{"compound": "SnMgP2C2", "space_group": "Pmm2, no. 25", "method": "PET-OMAD-S (machine-learned potential)", "remark": "doubtful: it relaxed to a cell whose proportions differ from the given one's by over 8%; without LO-TO splitting", "top optical phonon [cm-1]": 1146}
{"compound": "GaNaTe2", "space_group": "I4/mcm, no. 140", "system": "at 1 GPa", "method": "GGA-PBEsol", "volume [Å³/atom]": 27}
{"compound": "ordered GaP0.875As0.125", "space_group": "R3, no. 146", "method": "GGA-PBE", "volume [Å³/atom]": 20}
{"compound": "TlSr", "space_group": "Pm-3m, no. 221", "method": "GGA-PBEsol", "volume [Å³/atom]": 33, "measured": "volume 32.58 Å³/atom (diffraction)"}
{"compound": "ordered AlAs0.5Sb0.5", "space_group": "P3m1, no. 156", "method": "WC", "elastic constant C13 [GPa]": 30.28, "elastic constant C33 [GPa]": 125.5, "elastic constant C44 [GPa]": 25.76}
{"compound": "Sn7C", "space_group": "Amm2, no. 38", "method": "PW91", "density of states within about 0.2 eV of the Fermi level [states/eV per atom]": 0.311}
{"compound": "Pt3Ni5Si4", "space_group": "P3m1", "system": "+2.25% biaxial strain in the (10-10) plane", "method": "GGA-PBE", "calculated band gap [eV]": 0.0}
{"compound": "NbNaO3", "space_group": "Amm2, no. 38", "method": "GW (G₀W₀@LDA)", "calculated band gap [eV]": 3.6, "measured": "NbNaO3 (Pbcm): band gap 3.4 eV (photoconductivity)"}
{"compound": "ordered InP0.5Sb0.5", "space_group": "P3m1, no. 156", "method": "RPBE", "remark": "without LO-TO splitting", "top optical phonon [cm-1]": 274}
{"compound": "CdSe", "space_group": "Fm-3m, no. 225", "system": "started as Pnma", "method": "PBE+D3(BJ)", "remark": "doubtful", "density of states within about 0.4 eV of the Fermi level [states/eV per atom]": 0.165}
{"compound": "MoW5N6", "space_group": "P3m1, no. 156", "system": "+2.25% shear strain between [0001] and [1-100]", "method": "GGA-PBE", "density of states within about 0.4 eV of the Fermi level [states/eV per atom]": 0.658}
{"compound": "WHfO5", "space_group": "I4mm, no. 107", "system": "at 9 GPa", "method": "LAK", "remark": "doubtful", "hole mass (harmonic mean over directions) [m_e]": 1.598}
{"compound": "4H-SiC", "system": "at 10 GPa", "method": "PET-MAD-S 1.6 (machine-learned potential)", "volume [Å³/atom]": 10, "measured": "SiC (R3m) at ambient pressure: volume 10.33 Å³/atom (diffraction)"}
{"compound": "NiCo2RuSi8", "space_group": "R3m, no. 160", "method": "SCAN", "remark": "doubtful: it includes the strain energy of another functional's geometry", "energy of formation [eV/atom]": -0.4}
{"compound": "YKS2", "space_group": "R-3m, no. 166", "method": "HSE06@PBE", "calculated smallest direct gap [eV]": 4.206}
{"compound": "Sc2CdS4", "space_group": "Fd-3m", "method": "GGA-PBE", "energy of formation [eV/atom]": -1.6}